Simulation summary

[PBE] AgCl6CrCs2 in P-3m1: maximum spin magnetic moment on a single atom = 2.866 μB
[PBE+D4] ordered Ga0.5Al0.5As0.5Sb0.5 in R3m, neutral v_Al defect, under +0.8% of biaxial strain in the (0001) plane (on the ordered crystal's own axes), 28-atom cell, from the pure elements (remark: doubtful): ΔE_f = 2.94 eV
[r²SCAN] ilmenite-type MgSnO3 in R-3, Ga substituting for Mg, 1 in 8: calculated widest DOS gap near the Fermi level E_F = 3.011 eV, calculated HOMO-LUMO energy gap ΔE_HL = 0.000 eV; vs measured: MgSnO3 (phase not stated): optical gap 3.38 eV (film, direct allowed, spray-deposited from 1:1 Mg:Sn solution, annealed at 500 C, Tauc plot)
[PBEsol] PtTe2 in P-3m1, neutral Pt vacancy, 27-atom cell: mean radial displacement of the defect's first coordination shell (positive outward) = 0.119 Å, largest displacement of a host atom = 0.119 Å
[r²SCAN] vanadium(IV) oxide(B) in C2/m: net magnetic moment μ = 0.33 μB per atom
[vdW-DF-cx] CaHg in Cmmm, In_Hg defect, under +1% of biaxial strain in the (110) plane, 1 in 16: density of states N(E) averaged over approximately E_F ± 0.4 eV = 0.589 states/eV per atom
[PET-OMat-S (machine-learned potential)] ordered Mg0.5Cd0.25Zn0.25S in R3m, Sb_S defect (next to 1 Mg and 3 Zn), 1 in 16: substitution energy = 2.84 eV
[r2SCAN+rVV10] ordered W0.5Mo0.5S2 in P-6m2, Sb_S defect (next to 3 W), 1 in 16: substitution energy = 3.02 eV
[PBE+D3(BJ)] AsI3 (arsenous iodide) in P-31m, sheet, 3 layers: energy of cleavage = 0.22 J/m2
[PBE+D3(BJ)] ordered Ga0.6Al0.4As0.6P0.4 in Cm: hole effective mass (harmonic mean over directions) = 0.199 m_0, alloy formation enthalpy from the Cm parent compounds Ga3Al2P5 and Ga3Al2As5 = 9.193 meV per atom
[MACE-MPA-0 (machine-learned potential)] (1 1 0)-oriented CoGa4Th surface in Cmcm, 4.0 Å film: surface energy = 1.12 J/m2
[PBE] Li2O2Pd in Immm, N_O defect, 6.25% N: lattice parameter a = 3.023 Å, unit cell dimension b = 3.802 Å, c = 9.300 Å, mean dopant-site bond length (CN = 6) = 2.058 Å, relative change in volume per atom = 0.548 %
[PET-OMat-S (machine-learned potential)] (11-20)-oriented BaH6Pb surface in R-3m, 10.9 Å film: surface energy = 0.16 J/m2
[r²SCAN] NiAs-type scandium monotelluride, Y_Sc defect, under +1% of biaxial strain in the (0001) plane, 1 in 18 (remark: doubtful: it includes the strain energy of another functional's geometry): substitution energy = -0.24 eV
[PBE] Cd3F2Cl4 in I4/mmm: volume per atom = 28.4 Å³/atom
[LDA] YPO4 (yttrium(III) phosphate), (100) film, about 10 Å thick, with S for the outermost O: VBM depth below vacuum = 5.36 eV
[revPBE] (1 1 0)-oriented GeSiW surface in I4mm, 11.6 Å film: E_vac − E_F = 4.24 eV
[PBE] ordered Hf0.5Ti0.5O2 in P-42_1m: lattice parameter a = 4.755 Å, c = 6.201 Å
[PBEsol] WP2 in Cmc21, (010) surface, 22.3 Å film: ⟨d_NN⟩ = 2.273 Å, height difference between the highest and lowest nuclei in the film = 21.31 Å, shortest nearest-neighbor distance = 2.150 Å
[LDA] FeI2 in P-3m1, sheet, 2 layers: density of states N(E) averaged over approximately E_F ± 0.2 eV = 1.409 states/eV per atom, DOS spin polarization near E_F = -99.75 %, maximum spin magnetic moment on a single atom = 3.415 μB
[PW91] (0 1 0)-oriented Fe3Mn surface in Cmmm, 5.9 Å film (remark: doubtful): E_vac − E_F = 4.72 eV
[SevenNet-0 (machine-learned potential)] Th3FePt2Pb3 in P-6: enthalpy of formation = -0.53 eV atom⁻¹
[r²SCAN] (0 0 1)-oriented tetragonal tungsten silicide surface in I4/mmm, 15.6 Å film (remark: doubtful: it includes the strain energy of another functional's geometry): surface energy = 2.62 J/m2
[HSE06@PBE] zinc-blende GaP in F-43m, (110) surface, 5.8 Å film: EA = 4.82 eV; vs measured: electron affinity 3.45 eV (single crystal, (110) face, cleaved surface, approximate preliminary value, photoemission)
[r²SCAN] spinel MgO4Rh2, neutral v_Mg defect, 28-atom cell: mean radial displacement of the defect's first coordination shell (positive outward) = 0.168 Å, largest displacement of a host atom = 0.169 Å
[PET-OMat-S (machine-learned potential)] CoPtSi2 in Pmc21: K_0 = 183 GPa
[PBE+D3(BJ)] IrTe2 in P-3m1: lattice parameter a = 3.938 Å, c = 5.292 Å; vs measured: a = 3.932, c = 5.397 Å (trigonal 1T (CdI2-type), single crystal, 300 K, powder XRD)
[PBE0@PBE] WMo3S8 in Pmm2, neutral S vacancy (site 4 of 4), 24-atom cell: calculated widest DOS gap near the Fermi level E_F = 1.480 eV, calculated HOMO-LUMO energy gap ΔE_HL = 1.480 eV
[SCAN] SnS (stannous sulfide) in Pnma, (0 1 0) slab, 8.1 Å film: VBM depth below vacuum = 5.31 eV; vs measured: SnS (Pnma): ionisation energy 4.71 eV (single crystal, 300 K, XPS)
[r2SCAN+D3(BJ)] TaMoS4 in C2/m: density of states N(E) averaged over approximately E_F ± 0.4 eV = 0.434 states/eV per atom
[PBEsol] Ga3AsBi2 in Imm2, (010) surface, 13.0 Å film: surface energy = 0.42 J/m2
[LDA] SnZnTe2 in R3m, sheet, 1 layer (remark: doubtful): EA = 4.85 eV